First-principles data

With DFT (r2SCAN), we obtain for Hf2CoCuGa2 intermetallic (space group P3m1) an atomic volume of 15.8 Å³ per atom. With DFT (r2SCAN), we obtain for vanadium iron phosphide (V4FeP) (space group I422) an atomic volume of 12.6 Å³ per atom. With DFT (PBE), we obtain for magnesium iron germanide (Mg4Fe7Ge6) (space group Im-3m) an atomic volume of 14.6 Å³ per atom. Calculations on cesium silver chromium sulfide (Cs2Ag2CrS4) (space group Fddd) with r²SCAN+rVV10 yield an atomic volume of 28.1 Å³ per atom. Calculations on LuMn2Rh4Sn (space group P4/mmm) with DFT (r2SCAN) yield an atomic volume of 15.8 Å³ per atom. With rev-vdW-DF2, we obtain for scandium zirconium phosphide (Sc2ZrP2) (space group P-3m1) an atomic volume of 19.9 Å³ per atom. Calculations on BaCo(TeO3)2 (space group P21) with r²SCAN+U yield an atomic volume of 16.6 Å³ per atom. With DFT (r2SCAN), we obtain for CrBN2 (space group R-3m) an atomic volume of 9.8 Å³ per atom. Calculations on bismuth oxide (Bi2O5) (space group C2/c) (spin-restricted) with DFT (PBE) yield an atomic volume of 14.2 Å³ per atom. Calculations on Li3Sc3Te2O12 (space group P1) with r²SCAN+rVV10 yield an atomic volume of 11.4 Å³ per atom. Calculations on Nb5Ni4P4 (space group I4/m) with DFT (r2SCAN) yield an atomic volume of 13.3 Å³ per atom. With DFT (r2SCAN), we obtain for Lu2MnCo3 (space group R-3m) an atomic volume of 15.4 Å³ per atom. Calculations on 2H-CuAlO2 (space group P63/mmc) with DFT (r2SCAN) yield an atomic volume of 9.9 Å³ per atom. In the lab, it shows a volume of 9.99 Å³/atom (diffraction). With DFT (PBE), we obtain for Rb3GeTe3 (space group C2/m) an atomic volume of 43.6 Å³ per atom. With DFT (r2SCAN), we obtain for Zr2CdZn intermetallic (space group Fm-3m) an atomic volume of 20.0 Å³ per atom. Calculations on potassium barium vanadium oxide (K4Ba3V4O15) (space group R-3m) with r²SCAN+U yield an atomic volume of 19.2 Å³ per atom. With rev-vdW-DF2, we obtain for ThTe3 (space group Cmcm) an atomic volume of 32.0 Å³ per atom. With r²SCAN+U, we obtain for Co3(PO4)2(OH)2 (space group P-1) an atomic volume of 10.0 Å³ per atom. With r²SCAN+D4, we obtain for HgIBr (space group P21) an atomic volume of 37.0 Å³ per atom. Calculations on RbAu2Br7 (space group P1) with r²SCAN+rVV10 yield an atomic volume of 31.2 Å³ per atom. With DFT (PBE), we obtain for SnS (space group P-6m2) an atomic volume of 24.9 Å³ per atom. Experimentally, SnS (Pnma) has a volume of 24.31 Å³/atom (diffraction). With DFT (PBE), we obtain for BiCdS2Br (space group C2/m) an atomic volume of 26.1 Å³ per atom. Measurements on it find a volume of 24.94 Å³/atom (293 K, diffraction). With r²SCAN+rVV10, we obtain for Li3Tl3Gd2F12 (space group P1) an atomic volume of 15.4 Å³ per atom. Calculations on europium ruthenium rhodium boride (Eu2RuRh4B4) (space group Fmmm) with DFT (r2SCAN) yield an atomic volume of 13.9 Å³ per atom. Calculations on NaLi5(CO3)3 (space group P1) with hybrid DFT (HSE06) yield an atomic volume of 9.8 Å³ per atom. Calculations on cobalt manganese oxide (Co3MnO6) (space group R3) with DFT (PBE) yield an atomic volume of 8.9 Å³ per atom. With DFT (PBE), we obtain for hafnium vanadium oxide (Hf5V2O13) (space group C2/m) an atomic volume of 13.7 Å³ per atom. With DFT (r2SCAN), we obtain for rhodium manganese silicide (Rh2MnSi) (space group Pnma) an atomic volume of 13.9 Å³ per atom. Calculations on calcite-type SrCO3 (space group R-3c) with DFT (r2SCAN) yield an atomic volume of 14.4 Å³ per atom. As measured, SrCO3 (Pnma) has a volume of 12.95 Å³/atom (diffraction). Calculations on BeSbF5 (space group P1) with r²SCAN+rVV10 yield an atomic volume of 13.9 Å³ per atom. Calculations on titanium tin fluoride (TiSnF8) (space group C2) with r²SCAN+rVV10 yield an atomic volume of 13.1 Å³ per atom. With DFT (r2SCAN), we obtain for V5CoB12 (space group P6/mmm) an atomic volume of 7.7 Å³ per atom.